[SevenNet-0 (machine-learned potential)] WMoN2 [Pmm2], -0.75% [100] uniaxial strain: volume per atom = 10.4 A^3/atom
[PET-OMat-S (machine-learned potential)] NaCl-type hafnium monocarbide, (001) plane strained biaxially by -0.8% (remark: without LO-TO splitting): highest Γ-point phonon frequency = 394 1/cm
[SevenNet-l3i5 (machine-learned potential)] SnZnO2 [P-4m2]: volume per atom = 15.5 A^3/atom
[PBE] HfVN2 [P-6m2]: DOS within ~0.2 eV of E_F = 0.470 states/eV per atom, average band velocity magnitude at E_F = 3.130 10⁵ m/s
[vdW-DF-cx] titania-II [Pbcn], (010) plane strained biaxially by -3%: harmonic average of the effective mass of holes over crystal directions = 1.106 mₑ, elastic strain energy = 20.95 meV atom⁻¹, mean in-plane normal stress in the tension-positive convention = -10.78 GPa [experimental value: unstrained TiO2 (anatase, I41/amd): hole mass = 0.8 m_e (298 K)]
[PBE+U] Li2Ag4CoO4 [P42/nmc]: formation energy = -0.84 eV atom⁻¹
[PET-OMat-S (machine-learned potential)] WGeSi [I4mm], (001) plane strained biaxially by +2%: elastic strain energy = 14.66 meV atom⁻¹, mean in-plane normal stress in the tension-positive convention = 7.829 GPa
[PBEsol] Mn2IrCo [C2/m], at p = 5 GPa (remark: not the ground state): d_max from Ir to its first coordination shell = 2.547 angstrom, ΔV/V_0 = -1.534 %
[HSE06] manganese ditelluride (MnTe2) [Pa-3]: maximum local spin moment = 4.086 μ_B [experimental value: ordered moment = 5 μB (cubic, for Mn, 4.2 K)]
[LDA] Ge2TeSe, two-dimensional (2D) nanosheet, uniaxial strain of +2% parallel to the shortest primitive vector, no Poisson relaxation: ionization potential (IP) = 4.86 eV
[GLLB-SC] galena (lead sulphide), at p = 2 GPa: m_e* = 0.18 mₑ [experimental value: PbS (halite, Fm-3m) at ambient pressure: electron mass = 0.16 m_e (density-of-states)]
[r2SCAN] LiTaO3 [R-3c], at 4 GPa: calculated smallest direct gap = 3.889 eV [experimental value: LiTaO3 (R3c) at ambient pressure: smallest direct gap = 4.9 eV (298 K)]
[PBEsol] Au3Br2I [I4/mmm]: volume per atom = 23.4 A^3/atom
[PET-OMat-S (machine-learned potential)] TiCoNiSi6 [P3m1], +1% [11-20] uniaxial strain: volume per atom = 14.3 A^3/atom
[MACE-MPA-0 (machine-learned potential)] ferroelectric orthorhombic zirconium oxide, -1.2% [100] uniaxial strain: elastic strain energy = 1.468 meV atom⁻¹, axial stress under uniaxial loading (tensile positive) = -3.367 GPa
[rev-vdW-DF2] ZrSi2-type hafnium disilicide: DOS within ~0.2 eV of E_F = 0.245 states/eV per atom
[PET-OMAD-S (machine-learned potential)] Cs2NaPb3I9 [P-3m1]: formation energy = -1.02 eV atom⁻¹
[r2SCAN] TaNbAsP [Cm], (010) plane strained biaxially by -2.25%: DOS within ~0.2 eV of E_F = 0.138 states/eV per atom
[revTPSS] Mg5S3Se2 [I-4m2] (remark: doubtful: it includes the strain energy of another functional's geometry): formation energy = -1.41 eV atom⁻¹
[PET-MAD-S 1.6 (machine-learned potential)] Ni3Sn [Fm-3m]: volume per atom = 12.6 A^3/atom [experimental value: volume = 13.37 Å³/atom (diffraction)]
[rSCAN] CsRbPdIBr5 [Imm2] (remark: doubtful): m_e* = 0.49 mₑ
[optB88-vdW] RhNi3Al4 [P4/mmm]: formation energy = -0.76 eV atom⁻¹
[PET-OMat-S+D3(BJ) (machine-learned potential)] Mg2ZnO3 [P-3m1], -1.6% uniaxial strain along [0001]: volume per atom = 9.5 A^3/atom
[MACE-MPA-0 (machine-learned potential)] Ga6PAs5 [P3m1]: volume per atom = 23.2 A^3/atom